Within r²SCAN, titanium substituting for niobium (TiNb) in HfNbC2 (R-3m) (1 in every 7 substituted) is found to have a substitutional energy of -0.60 eV.
Within rev-vdW-DF2, a freestanding sheet of HfSn2S5Se (Cm) (thickness of 2 layers) is found to have a me* of 1.07 m0.
Within PET-OMat-S (machine-learned potential), W2MoSi6 (Immm) is found to have an incompressibility of 211 GPa.
Within SevenNet-0 (machine-learned potential), YScTa2O8 (P2) is found to have an incompressibility of 144 GPa.
A (0 0 1) slab of CsGaS2-mC16 (16.6 Å thin film) was studied in r²SCAN (remark: doubtful: it includes the strain energy of another functional's geometry), where its γ_surf equals 0.43 J m⁻².
Within optB88-vdW, a (1 0 0) slab of monoclinic NaNiO2 (5.0 Å thin film) (remark: doubtful: the cells may differ in a second way, such as a distortion that only some of them made, so their differences needn't come from the stated change) is found to have a VBM depth below vacuum of 6.52 eV.
Within BLYP, a freestanding sheet of Mn2AsPS6 (remark: doubtful) is found to have a VBM depth below vacuum of 4.65 eV.
Within rSCAN, In2Al8P5SbAs4 (Cm) (remark: doubtful: it includes the strain energy of another functional's geometry) is found to have a ΔE_mix vs. Cm In2Al8P5Sb5 and Cm In2Al8P5As5 of 6.411 meV/atom.
Within PBE+D3(BJ), Ga3Te2S (C2/m) is found to have a cell volume per atom of 27.5 Å³/atom.
Within GGA-PBE, a (0 0 1) slab of MnCoSi (Pnma) (13.6 Å thin film) is found to have a net magnetization of 1.19 μB/atom.
The (100) surface of KAuS (Cmcm) (9.4 Å film) was studied in r²SCAN, where its mean distance to the closest neighbouring atom equals 2.605 Å, its slab thickness between the outermost nuclei equals 6.379 Å and its smallest interatomic separation equals 2.317 Å.
Within r2SCAN+rVV10, a (0 0 1) slab of rock-salt YAs (23.0 Å thin film) (remark: doubtful: it includes the strain energy of another functional's geometry) is found to have a γ_surf of 0.89 J m⁻².
Within LDA, arsenic substituting for selenium (AsSe) in Mg6S5Se (P3m1) (1 in every 4 substituted) (remark: doubtful: the moment doesn't fit the electron count, so bands are partly filled on this k-mesh) is found to have a total spin moment per cell of 0.778 μB and a maximum site-projected spin moment of 0.238 μB.
Within GGA-PBEsol, a (11-20) slab of Mg3HgSTe3 (P3m1) (11.1 Å thin film) is found to have a γ_surf of 0.25 J m⁻².
CaCd2P2 (P-3m1) was studied in GGA-PBEsol, where its calculated Eg^dir equals 0.852 eV. In experiments on it, the band gap is 1.58 eV (powder, photoluminescence).
Within rSCAN, a freestanding sheet of GeC (P-6m2) (thickness of 2 layers) is found to have a calculated bandgap of 1.88 eV.
A (0001) slab of SnO2 (P3121) (12.5 Å thin film) was studied in PBEsol+D3(BJ), where its VBM depth below vacuum equals 7.30 eV. Measurements on SnO2 (P42/mnm) find an ionisation energy of 8.6 eV.
A neutral oxygen vacancy (VO) (site 1 of 6) in Ba2SrTi3O9 (Pmm2) (pure-element reservoirs, 30-atom supercell) was studied in optB88-vdW (remark: doubtful: it includes the strain energy of another functional's geometry), where its ΔEf equals 6.25 eV.
Within GGA-PBEsol, a (11-20) slab of Zn5SSe2Te2 (R3m) (4.1 Å thin film) is found to have a VBM depth below vacuum of 5.64 eV.
Rb3Cr2Cl9 (P63/mmc) was studied in PET-OMat-S (machine-learned potential), where its enthalpy of formation equals -1.73 eV per atom.
Within GGA-PBEsol, niobium substituting for tin (NbSn) in cubic BaSnO3 (Pm-3m) (1 in every 7 substituted) is found to have an a of 4.154 Å, an avg. dopant–NN distance (6 neighbors) of 1.994 Å and a lattice volume change on a per-atom basis of 1.395 %.
Cs2AgInBr3Cl3 (Fmm2) was studied in PET-OMat-S+D3(BJ) (machine-learned potential), where its enthalpy of formation equals -1.54 eV per atom.
A (1 0 0) slab of Ruddlesden–Popper Cs2CdCl4 (10.8 Å thin film) was studied in HSE06, where its calculated Eg^dir equals 4.893 eV.
Ga2AlN3 (Cm) was studied in GGA-PBE, where its a equals 11.73 Å, its cell parameter along the b axis equals 3.188 Å, its lattice parameter c equals 7.565 Å and its β angle of the conventional unit cell equals 105.1 deg.
A (11-20) slab of WC-type MoN (7.1 Å thin film) was studied in r²SCAN, where its work function Φ equals 4.34 eV. Experimentally, MoN (phase not stated) has a work function of 5.33 eV (capacitor top electrode material).
Within GGA-PBEsol, Te substituting for S (next to 1 Cd and 3 Mg) in MgCdS2 (P3m1) (1 in 18) is found to have a substitutional energy of 1.21 eV.
Within GGA-PBE, a (0 0 1) slab of WMo2 (Fmmm) (19.9 Å thin film) (remark: doubtful: it includes the strain energy of another functional's geometry) is found to have a γ_surf of 2.84 J m⁻².
Within GGA-PBE, BaSrCa2F8 (P2/m) is found to have an aggregate shear-wave velocity VS of 2.822 km s⁻¹ and an elastic Debye temperature θD of 372.9 K.
SnPtS2Se2 (Pm) was studied in GGA-PBEsol, where its calculated Eg^dir equals 0.483 eV.
The (11-20) surface of Na3I2Br (P-6m2) (6.5 Å film) was studied in HSE06, where its VBM depth below vacuum equals 6.60 eV.
InGa2Sb3 (Cm) was studied in r²SCAN, where its cell volume per atom equals 30.9 Å³/atom.
Aluminum substituting for gallium (AlGa) in YGa2 (P6/mmm) (1 in every 16 substituted) was studied in vdW-DF-cx, where its DOS within ~0.4 eV of EF equals 0.473 states/eV per atom.